HSE06 gives CdP₂ (cadmium diphosphide) (Pna2₁) (-1% (100) biaxial strain) a calculated min. direct gap of 2.553 eV, a directionally averaged hole effective mass (harmonic mean) of 0.536 m₀, an energy difference ΔE with respect to the unstrained lattice of 1.685 meV atom⁻¹ and a ⟨σ∥⟩ (tension positive) of -1.012 GPa. In the lab, unstrained CdP2 (P43212) shows a band gap of 2.06 eV (single crystal, 300 K). LDA gives ZrMo₂O₈ (zirconium molybdate) (P-3m1) a calculated min. direct gap of 3.081 eV. HSE06+D3 gives As4Te3S3 (Cm) (+2.4% biaxial strain in the (001) plane) a calculated min. direct gap of 1.289 eV, a directionally averaged hole effective mass (harmonic mean) of 0.803 m₀, an energy difference ΔE with respect to the unstrained lattice of 5.460 meV atom⁻¹ and a ⟨σ∥⟩ (tension positive) of 1.345 GPa. r²SCAN predicts that AlTe (aluminum monotelluride) (C2/m) (lattice fixed to that of GaTe) has a calculated min. direct gap of 1.863 eV. DD-r2SCANH gives Na₂AlBO₄ (I-4) a calculated min. direct gap of 8.841 eV. HSE06 gives Sr₅Bi₂OTe (P4/mmm) (under an applied pressure of 3 GPa) a calculated min. direct gap of 1.285 eV. HISS predicts that La₂CCl₂ (P-3m1) has a calculated min. direct gap of 1.391 eV and a directionally averaged hole effective mass (harmonic mean) of 2.156 m₀. HSE06 gives YGaN₂ (R-3m) a calculated min. direct gap of 3.172 eV and a directionally averaged hole effective mass (harmonic mean) of 0.734 m₀. B3LYP gives BaNb₂O₆ (barium metaniobate) (Pmma) (+1.2% (001) biaxial strain) a calculated min. direct gap of 4.135 eV. Measurements on unstrained BaNb2O6 (C2221) find a band gap of 3.77 eV (powder, diffuse reflectance). HSE06 gives Ga4Sb3PS4 (Cm) a calculated min. direct gap of 0.870 eV. PBEsol+D3(BJ) predicts that a sheet of SnHgSe2 has a calculated min. direct gap of 0.330 eV. PBEsol gives Ca₂TiO₄ (P4₁22) ([001] axis strained uniaxially by +1.5%) a calculated min. direct gap of 3.196 eV. HSE06 gives RbZnAuTe₂ (Cmme) a calculated min. direct gap of 2.695 eV. B3LYP gives MgHg2ZnTe4 (Pmm2) (-3% uniaxial strain along [001]) a calculated min. direct gap of 1.441 eV. B1WC predicts that C14H18Br2At2N2 (P-1) (+0.75% uniaxial strain along [100]) has a calculated min. direct gap of 3.457 eV. mBJ predicts that SbPbF₇ (P-1) has a calculated min. direct gap of 5.626 eV. HSE06 predicts that SrTlO₆Br (P312) (remark: doubtful: two programs disagree under PBEsol) has a calculated min. direct gap of 2.678 eV. HSE06 gives Bi3GaS3Te3 (Pm) (+2.4% biaxial strain in the (001) plane) a calculated min. direct gap of 1.167 eV and a median energy of optical transitions of 3.463 eV. OFR2 gives Ag₄AlGa₃Se₈ (C2) (lattice fixed to that of Ag₄AlGa₃S₈) (remark: doubtful: the cells may differ in a second way, such as a distortion that only some of them made, so their differences needn't come from the stated change) a calculated min. direct gap of 1.166 eV. HSE06 predicts that CsRbNa₂Cd₂O₄ (C2) has a calculated min. direct gap of 2.662 eV. mBEEF predicts that NaClF (I4/mmm) (-0.8% (110) biaxial strain) has a calculated min. direct gap of 2.903 eV. HSE06 gives Li₂AgF₃ (P-3m1) (under an applied pressure of 6 GPa) a calculated min. direct gap of 4.429 eV, a directionally averaged hole effective mass (harmonic mean) of 2.480 m₀ and a median energy of optical transitions of 13.83 eV. PBEsol gives LiLa₂AuO₂S₂ (P-4m2) a calculated min. direct gap of 1.446 eV. r2SCAN+D3(BJ) gives F (fluorine) (I4/m) (under an applied pressure of 2 GPa) a calculated min. direct gap of 3.650 eV. HSE06 predicts that Pb₂Zn₂SSe₃ (P3m1) has a calculated min. direct gap of 2.017 eV and a directionally averaged hole effective mass (harmonic mean) of 0.492 m₀. r2SCANh gives In₂AlP₂As (P3m1) (-1.6% (0001) biaxial strain) a calculated min. direct gap of 1.565 eV. evGW0@r2SCAN gives PbZrO3 (R-3) a calculated min. direct gap of 4.861 eV. PBEsol0 gives LaVS4 (I41/a) a calculated min. direct gap of 2.292 eV. HSE06 gives Fr₄K₂ICl₅ (P-3m1) (under an applied pressure of 6 GPa) a calculated min. direct gap of 4.282 eV and a directionally averaged hole effective mass (harmonic mean) of 1.109 m₀. GW (G0W0 from r2SCAN) predicts that C4H12I4N2 (P-1) (at 3 GPa) has a calculated min. direct gap of 3.567 eV. rev-vdW-DF2 gives BSF (Amm2) a calculated min. direct gap of 2.838 eV. rVV10 gives C₁₄H₄S₁₂ (P-1) (-1.2% (010) biaxial strain) a calculated min. direct gap of 0.938 eV.